Simulation summary

Compound, Symmetry, Case, Method, Remark, Total magnetic moment per atom [μB/atom], lab value
SnGaMn6, P4/mmm, -, HSE, not the ground state, 3.3, -
Au9MnHf2, P4/mmm, at the lattice parameters of Nb2MnAu9, optPBE-vdW, -, 0.4, -
VF4 (vanadium tetrafluoride), P21/c, FM, TASK, -, 0.2, -
Co2U, Fd-3m, -, PBEsol+SOC, -, 0.2, -
Co3U2Si, P63/mmc, -, HSE, -, 0.4, -
Sn2CrO6, P42/mnm, -2.4% uniaxial strain parallel to [110], LAK, -, 0.2, -
W3VSe8, P-6m2, -, LDA, -, 0.1, -
tetragonal molybdenum dioxide, -, "under biaxial strain of +1.5% in the (110) plane, other dimensions fixed", GGA-PBEsol, -, 0.6, -
Cu3WTi4, P4/mmm, "biaxial ε∥ = -4.5%, (100) plane", PBEsol+SOC, -, 0.2, -
Ni2FePt2Si2, C2/m, magnetic ordering: UUD, GGA-PBEsol, -, 0.1, -
Pt3Co, P4/nmm, at the lattice parameters of CoMn3, GGA-PBEsol, -, 0.2, unstrained Co0.25Pt0.75 (Pm-3m): saturation moment per atom 0.7 μB
CoNi5, C2/m, -1% biaxial strain in the (001) plane, optB88-vdW, -, 0.8, -